formula & space group & system & functional & remark & result & measured \\
\hline
Ca$_{2}$LaFeO$_{6}$ & R$\bar{3}$ & neutral V$_{\mathrm{Ca}}$, 40-atom cell & hybrid DFT (HSE06) & not the ground state & computed widest DOS gap near the Fermi level E$_{F}$ 1.000 eV; computed occupied-unoccupied gap 0.601 eV; net spin magnetic moment per cell 14 μB; maximum local spin moment 2.892 μB & - \\
V$_{3}$Rh$_{7}$ & C2/m & - & DFT (PBEsol) & - & atomic volume 13 Å³/atom & - \\
LaIr$_{3}$Rh$_{2}$ & Cmmm & - & DFT (r2SCAN) & - & DOS within ~0.4 eV of E$_{F}$ 1.136 states/eV per atom & - \\
InAl3As4 & I212121 & neutral As-on-In antisite, 32-atom cell, from the pure elements & vdW-DF-cx & doubtful: it includes the strain energy of another functional's geometry & E$_{form}$ 1.6 eV & - \\
(100) BaPt$_{2}$As$_{2}$ surface & I4/mmm & 4.5 Å film & hybrid DFT (HSE06) & - & computed bandgap energy 0.0 eV & - \\
orthorhombic lanthanum gallate & - & - & DFT (PBEsol) & - & atomic volume 12 Å³/atom & volume 11.78 Å³/atom (diffraction) \\
Hf$_{3}$Te$_{2}$ & I4/mmm & Sn$_{\mathrm{Hf}}$ (10-fold site), 1 in 15 & HSE06+D3(BJ) & - & energy of substitution 0.6 eV & - \\
Ta2CrPd9 & P4/mmm & neutral Cr-on-Ta antisite, 24-atom cell & DFT (r2SCAN) & - & average nearest-neighbor outward relaxation at the defect site 0.019 Å; largest host-atom relaxation distance 0.078 Å & - \\